Calculations on pyrite-type ruthenium disulfide in #205 with HSE06 yield a calculated energy gap of 1.57 eV. Experimentally, it has a band gap of 1.4 eV.
Calculations on cubic silicon nitride (4.5 GPa) with HSE06@PBE yield a calculated energy gap of 4.81 eV. Experimentally, Si3N4 (c (cubic), Fd-3m) at ambient pressure has a band gap of 4.8 eV.
With LDA, we obtain for ilmenite-type ZnSnO3 in R-3 a calculated energy gap of 1.19 eV. Experiment gives ZnSnO3 (R-3) an optical gap of 3.7 eV (at an unstated temperature, by optical absorption).
Calculations on TaW2MoN4 in #156 (+2.4% equibiaxial strain in (0001), other strain components zero) with PW91 yield a calculated energy gap of 0.00 eV.
With r2SCAN, we obtain for PZT 50/50 (Pb2ZrTiO6) in #99 a calculated energy gap of 2.76 eV.
Calculations on zinc metasilicate (ZnSiO3) in #8 with r2SCAN yield a calculated energy gap of 1.56 eV.
Calculations on Pb3Si3N8 in #146 with PBEsol yield a calculated energy gap of 0.23 eV.
Calculations on Ti5Nb2N7 in #12 (C2/m ordered phase, 33% dissimilar pairs) with PBE yield a calculated energy gap of 0.00 eV.
With PBE0, we obtain for GaB2N2P in #156 a calculated energy gap of 2.27 eV.
With PBE, we obtain for CsKAgSbCl6 in #129 a calculated energy gap of 1.26 eV.
Calculations on SnGe3SSe3 in #25 (uniaxial [001] strain of +1.5%) with HSE06 yield a calculated energy gap of 0.00 eV.
Calculations on a sheet of Sb2OS2 with r2SCAN yield a calculated energy gap of 2.26 eV.
With PBEsol, we obtain for HfTi3Si2Ge2 in #6 (3 GPa) a calculated energy gap of 0.00 eV.
With GW (G₀W₀@PBE), we obtain for PbAl2HfO6 in #44 a calculated energy gap of 4.79 eV.
Calculations on Ir5NiGe3Si3 in #44 (lattice parameters set to Co5NiGe3Si3 values) with LDA yield a calculated energy gap of 0.00 eV.
With HSE06, we obtain for Zn5S3SeTe in #44 ((001)-plane biaxial strain: -1%) a calculated energy gap of 2.04 eV.
With r2SCAN, we obtain for Ba2TaZrO6 in #123 a calculated energy gap of 0.00 eV.
With GW (G₀W₀@PBE), we obtain for barium magnesium fluoride (BaMgF4) in #123 a calculated energy gap of 8.14 eV. Measurements on BaMgF4 (Cmc21) find an optical gap of 9.5 eV (absorption onset from transmission and excitation spectra).
With RPBE, we obtain for CuMgO2 in #187 a calculated energy gap of 0.00 eV.
With r2SCAN, we obtain for PbSn9 in #5 a calculated energy gap of 0.00 eV.
With HSE06@PBE, we obtain for rock-salt rubidium chloride a calculated energy gap of 6.24 eV. In the lab, it shows a band gap of 8.2 eV (rocksalt, 80 K, direct, Γ15(3/2)-Γ1 interband threshold, optical absorption).
Calculations on TaWC2 in #156 with PBE yield a calculated energy gap of 0.00 eV.
Calculations on Mg2CdWO6 in #44 with HSE06@PBE yield a calculated energy gap of 3.44 eV.
With HSE06@PBE, we obtain for C7Si in #156 a calculated energy gap of 1.95 eV.